crystal	space group	case	theory	remark	result	experiment
InS	Pnnm	started as P21/c	DFT (PBE)	doubtful: it includes the strain energy of another functional's geometry	energy per atom referenced to the Pnnm structure 0.13 meV/atom	-
SrAg2Si2	I4/mmm	-	DFT (PBE)	-	enthalpy of formation -0.30 eV/atom	-
TlLuO2	R-3m	-	DFT (r2SCAN)	-	directional harmonic mean hole mass ⟨1/mh*⟩⁻¹ 0.593 mₑ	-
ErSi2	P6/mmm	-	DFT (LDA)	-	theoretical bandgap energy 0.00 eV	-
GaS	-	two-dimensional crystal, isotropic in-plane strain of +2.4%	r2SCAN+D4	-	theoretical Eg^dir 2.499 eV	-
Ti6AlSiC4	P-6m2	biaxially strained by +2% in the (0001) plane	DFT (LDA)	-	DOS near EF (about ±0.4 eV) 0.312 states/eV per atom	-
SrPbTiSnO6	Pmmm	2.5 GPa	GLLB-SC	-	me* 0.45 mₑ	-
Nb10Cr3Si	P63/mmc	-	DFT (PBE)	-	magnetic moment per atom 0.00 μ_B/atom	-
Al4TeSeS2	P3m1	-	PET-OMAD-S+D3(BJ) (machine-learned potential)	-	mean atomic volume 23.2 Å³/atom	-
AuAg9In2	Cmmm	-	DFT (PBE)	-	enthalpy of formation -0.04 eV/atom	-
alpha-GeS	-	biaxially strained by +3.6% in the (100) plane	DFT (LDA)	-	theoretical Eg^dir 1.114 eV	unstrained GeS (Pnma): smallest direct gap 1.7 eV (single crystal, 20 K, photoreflectance)
BaPbSn2O6	I4mm	-	DFT (PBEsol)	-	me* 0.21 mₑ	-
BiSbTe3	Cm	3 GPa	DFT (r2SCAN)	doubtful	DOS near EF (about ±0.2 eV) 0.082 states/eV per atom	-
rock-salt ZrN	-	-	SCAN	-	mean atomic volume 12.0 Å³/atom	volume 11.99 Å³/atom (diffraction)
Li2CO3	C2/m	-	DFT (PBE)	-	length of lattice vector a 8.696 Å; lattice parameter b 4.894 Å; lattice parameter c 5.430 Å; density ρ 2.168 g/cm³; mean NN distance 1.556 Å; ∠(a, c) of the conventional cell 101.6 degrees	Li2CO3 (C2/c): density 2.11 g/cm³ (273 K)
CdZnSeTe	R3m	cell parameters taken from MgZnSeTe	PBE0@PBE	-	theoretical Eg^dir 2.358 eV	-